## Co3Au2Ag3Sn4 (P2/m)
r2SCAN+rVV10 results
net magnetic moment μ: 0.3 μB/atom

## Ni-Pd compound Ni₃Pd (Fm3̄m, cubic)
LDA results
net magnetic moment μ: 0.5 μB/atom
expt.: Ni0.75Pd0.25 (alloy, Fm-3m): saturation moment per atom = 0.59 μB